Crystal	Symmetry	Case	Theory	Remark	Result	lab value
ScRe6Ge6	P6/mmm	-	DFT (PBE)	-	density of states within about 0.4 eV of the Fermi level 0.793 states/eV per atom	-
Al3B5As8	Cm	+2% biaxial strain in the (010) plane, other dimensions held	vdW-DF	-	density of states within about 0.4 eV of the Fermi level 0.093 states/eV per atom	-
Zr2WSiO8	R3m	+2.25% uniaxial strain along [0001], other dimensions held	WC	doubtful: the average over energy may be far from the value at the Fermi level itself, and can even change the other way	density of states within about 0.4 eV of the Fermi level 0.325 states/eV per atom	-
HfZrNb2O8	P-4m2	+2% biaxial strain in the (001) plane	DFT (PBE)	doubtful: the average over energy may be far from the value at the Fermi level itself, and can even change the other way	density of states within about 0.4 eV of the Fermi level 0.504 states/eV per atom	-
W3Mo5N8	Pmm2	Pmm2 order with 44% unlike pairs	r²SCAN+SOC	-	density of states within about 0.4 eV of the Fermi level 0.355 states/eV per atom	-
rhombohedral Fe3Y	R-3m, rhombohedral	(0001) in-plane biaxial strain of +2%	vdW-DF-cx	-	density of states within about 0.4 eV of the Fermi level 1.068 states/eV per atom; spin polarisation near the Fermi level -12.90 %; largest spin moment on one atom 1.961 μB	unstrained Fe3Y (R-3m): ordered moment = 1.77 μB (polycrystal, for Fe, 2 K, mean over Fe sites)
orthorhombic Ni5Co4Fe2Mn	Pmm2, orthorhombic	(001) in-plane biaxial strain of +1.6%	DFT-LDA	-	density of states within about 0.4 eV of the Fermi level 1.143 states/eV per atom; spin polarisation near the Fermi level -26.22 %; largest spin moment on one atom 2.737 μB	-
monoclinic Mo3Ti3Ge5	Cm, monoclinic	-	DFT-LDA	-	density of states within about 0.4 eV of the Fermi level 0.781 states/eV per atom	-
monoclinic Ni6PtCoSi4	Pm, monoclinic	uniaxial strain ∥ [010]: +1.6%	vdW-DF-C09	-	density of states within about 0.4 eV of the Fermi level 0.457 states/eV per atom	-
hexagonal Cu3Te2Se	P-6m2, hexagonal	-	DFT (PBEsol)	-	density of states within about 0.4 eV of the Fermi level 0.356 states/eV per atom	-
monoclinic Ni4Pt3IrSi8	Pm, monoclinic	uniaxial strain ∥ [100]: +1.6%	DFT (PBE)	-	density of states within about 0.4 eV of the Fermi level 0.281 states/eV per atom	-
rhombohedral Ir3Gd	R-3m, rhombohedral	-	DFT (PBEsol)	-	density of states within about 0.4 eV of the Fermi level 0.933 states/eV per atom; spin polarisation near the Fermi level 2.27 %; largest spin moment on one atom 6.795 μB	-
monoclinic SnMo2TiS8	C2/m, monoclinic	(001) in-plane biaxial strain of +0.8%	DFT (PBE)	-	density of states within about 0.4 eV of the Fermi level 0.503 states/eV per atom; energy relative to the unstrained cell 0.617 meV/atom; mean in-plane stress, positive in tension 0.770 GPa	-
Pb9Si7	Cm	on the lattice of Sn9Si7	LAK	-	density of states within about 0.4 eV of the Fermi level 0.424 states/eV per atom	-
orthorhombic IrTiSi	Pnma, orthorhombic	uniaxial strain ∥ [010]: +2.4%	DFT (PBEsol)	-	density of states within about 0.4 eV of the Fermi level 0.649 states/eV per atom; energy relative to the unstrained cell 5.886 meV/atom; uniaxial stress, positive in tension 5.642 GPa	-
orthorhombic Cu3LaBa2O7	-	(001) in-plane biaxial strain of -0.8%	r2SCAN meta-GGA	doubtful	density of states within about 0.4 eV of the Fermi level 0.266 states/eV per atom	-
AuCu5Sn6	C2/m	-1.5% biaxial strain in the (010) plane	DFT (PBE)	-	density of states within about 0.4 eV of the Fermi level 0.383 states/eV per atom; energy relative to the unstrained cell 3.854 meV/atom; mean in-plane stress, positive in tension -1.924 GPa	-
orthorhombic Ni3GeSi2	Pmm2, orthorhombic	(001) in-plane biaxial strain of +2%	DFT (PBE)	-	density of states within about 0.4 eV of the Fermi level 0.314 states/eV per atom; energy relative to the unstrained cell 8.412 meV/atom; mean in-plane stress, positive in tension 5.330 GPa	-
trigonal PbSi7C4Ge4	P3m1, trigonal	-	DFT (PBE)	-	density of states within about 0.4 eV of the Fermi level 0.248 states/eV per atom	-
triclinic CoPt2CrO4	P-1, triclinic	+2.4% (010) biaxial strain, out-of-plane dimension fixed	DFT (PBEsol)	-	density of states within about 0.4 eV of the Fermi level 0.319 states/eV per atom; largest spin moment on one atom 2.207 μB; mean in-plane stress, positive in tension 13.67 GPa	-
trigonal ordered W0.5Mo0.5Al5	P312, trigonal	uniaxial strain ∥ [1-100]: +1.5%	DFT (PBEsol)	-	density of states within about 0.4 eV of the Fermi level 0.186 states/eV per atom	-
pyrite-type RuO2	-	-	vdW-DF-cx	-	density of states within about 0.4 eV of the Fermi level 0.487 states/eV per atom	-
monoclinic Ge6SiC5	Cm, monoclinic	-	LAK	-	density of states within about 0.4 eV of the Fermi level 0.177 states/eV per atom	-
monoclinic Mo2W3HfN6	C2/m, monoclinic	(001) in-plane biaxial strain of -1.2%	DFT (PBE)	-	density of states within about 0.4 eV of the Fermi level 0.375 states/eV per atom; energy relative to the unstrained cell 7.024 meV/atom; mean in-plane stress, positive in tension -8.497 GPa	-